Q: What does PBEsol give for rhombohedral sodium thallium oxide NaTlO$_{2}$ (No. 166) (-3% biaxial strain in the (0001) plane)?
A: The volume per atom is 13.0 Å^3/atom.

Q: What does AM05 give for B2 YZn (+2% biaxial strain in the (001) plane)?
A: The volume per atom is 22.3 Å^3/atom.
As measured, unstrained YZn (Pm-3m) has a volume of 22.90 Å³/atom (diffraction).

Q: What does PBE give for rock-salt BrRb?
A: The volume per atom is 43.1 Å^3/atom.
In the lab, BrRb (Fm-3m) shows a volume of 40.65 Å³/atom (diffraction).

Task: estimate the PBEsol+D3 result for wurtzite OZn (-2% uniaxial strain along [0001]).
Answer: volume per atom 11.6 Å^3/atom
In experiments on unstrained OZn (P63mc), the volume is 11.90 Å³/atom (298 K, diffraction).

Task: estimate the PBEsol+D3 result for sphalerite (SZn) (at 6 GPa).
Answer: volume per atom 18.0 Å^3/atom
Experiment gives SZn (F-43m) at ambient pressure a volume of 20.51 Å³/atom (diffraction).

Task: estimate the LDA result for rhombohedral potassium cadmium antimonide K$_{4}$CdSb$_{2}$ (No. 166).
Answer: volume per atom 41.3 Å^3/atom

Task: estimate the PET-MAD-S 1.6 (machine-learned potential) result for rhombohedral beryllium zinc selenide BeZnSe$_{2}$ (No. 160).
Answer: volume per atom 19.9 Å^3/atom

Q: What does AM05 give for 2H-CuO$_{2}$Sc (No. 194)?
A: The volume per atom is 12.6 Å^3/atom.
When it is measured, the volume is 12.79 Å³/atom (250 K, diffraction).

Task: estimate the PBEsol result for hexagonal ordered W$_{0.5}$Mo$_{0.5}$C (No. 187).
Answer: volume per atom 10.2 Å^3/atom

Task: estimate the PBEsol result for cubic Li-Cu compound LiCu$_{3}$ (No. 221).
Answer: volume per atom 11.4 Å^3/atom

Task: estimate the r2SCAN result for rhombohedral AsB$_{2}$Sb (No. 160) (-1.5% uniaxial strain along [0001]).
Answer: volume per atom 15.8 Å^3/atom

Q: What does PBEsol give for trigonal titanium molybdenum silicide TiMoSi (No. 156)?
A: The volume per atom is 15.5 Å^3/atom.

Task: estimate the r2SCAN result for cubic zirconium tungsten nitride ZrW$_{3}$N$_{4}$ (No. 221).
Answer: volume per atom 10.6 Å^3/atom

Task: estimate the PBEsol result for Pt2Al3 (P-3m1) (+1% uniaxial strain along [0001]).
Answer: volume per atom 15.9 Å^3/atom

Q: What does PET-OMAD-S (machine-learned potential) give for rock-salt PbSe (at 6 GPa)?
A: The volume per atom is 25.7 Å^3/atom.
In experiments on PbSe (Fm-3m) at ambient pressure, the volume is 28.45 Å³/atom (120 K, diffraction).

Q: What does SevenNet-l3i5 (machine-learned potential) give for rhombohedral sodium titanium sulfide NaTiS$_{2}$ (No. 166)?
A: The volume per atom is 18.5 Å^3/atom.
Experiment gives it a volume of 17.87 Å³/atom (diffraction).

Task: estimate the PET-OMAD-S (machine-learned potential) result for tetragonal Ti-Ta-Ru compound TiTa$_{2}$Ru$_{3}$ (No. 123).
Answer: volume per atom 15.0 Å^3/atom

Task: estimate the PBEsol result for cubic Ga$_{4}$NP$_{3}$ (No. 215).
Answer: volume per atom 17.6 Å^3/atom

Task: estimate the PET-OMAD-S (machine-learned potential) result for WC-type NNb (-1% biaxial strain in the (11-20) plane).
Answer: volume per atom 10.5 Å^3/atom
Measurements on unstrained NNb (P-6m2) find a volume of 10.44 Å³/atom (diffraction).

Q: What does Tersoff (force field) give for trigonal CSi (No. 156)?
A: The volume per atom is 10.5 Å^3/atom.
As measured, CSi (R3m) has a volume of 10.36 Å³/atom (diffraction).

Q: What does Tersoff (force field) give for tetragonal ordered Ge$_{0.75}$Si$_{0.25}$ (No. 115) (-1.5% biaxial strain in the (001) plane)?
A: The volume per atom is 21.5 Å^3/atom.

Q: What does LDA give for cubic Ga-Pt compound Ga$_{3}$Pt (No. 223)?
A: The volume per atom is 15.0 Å^3/atom.

Q: What does AM05 give for rock-salt CNb (+1.6% biaxial strain in the (111) plane)?
A: The volume per atom is 11.3 Å^3/atom.
As measured, unstrained CNb (Fm-3m) has a volume of 11.16 Å³/atom (diffraction).

Q: What does LDA give for zinc-blende GaAs (F-43m)?
A: The volume per atom is 22.1 Å^3/atom.
In experiments on it, the volume is 22.59 Å³/atom (diffraction).

Task: estimate the PBE result for Ta (Im-3m) (-0.5% biaxial strain in the (001) plane).
Answer: volume per atom 18.2 Å^3/atom
When unstrained Ta (Im-3m) is measured, the volume is 18.06 Å³/atom (diffraction).

Q: What does MS2 give for MgZnO2 (P4/mmm) (+2.4% biaxial strain in the (001) plane)?
A: The volume per atom is 9.8 Å^3/atom.

Q: What does PET-OMat-S (machine-learned potential) give for AlBP2 (P3m1) (-3% uniaxial strain along [1-100])?
A: The volume per atom is 15.8 Å^3/atom.

Task: estimate the PET-OMAD-S (machine-learned potential) result for tetragonal calcium rhodium silicide CaRh$_{2}$Si$_{2}$ (No. 139).
Answer: volume per atom 16.3 Å^3/atom

Task: estimate the r2SCAN result for metacinnabar (HgS).
Answer: volume per atom 26.2 Å^3/atom
When it is measured, the volume is 25.05 Å³/atom (diffraction).

Q: What does PBEsol give for hexagonal BCLi (No. 194) (at 6 GPa)?
A: The volume per atom is 7.2 Å^3/atom.

Task: estimate the r2SCAN result for fluorite-type PtAl2 (Fm-3m).
Answer: volume per atom 17.2 Å^3/atom
Measurements on PtAl2 (Fm-3m) find a volume of 17.20 Å³/atom (diffraction).

Q: What does PBEsol give for cubic B$_{6}$Si (No. 221)?
A: The volume per atom is 9.9 Å^3/atom.
In experiments on it, the volume is 10.06 Å³/atom (diffraction).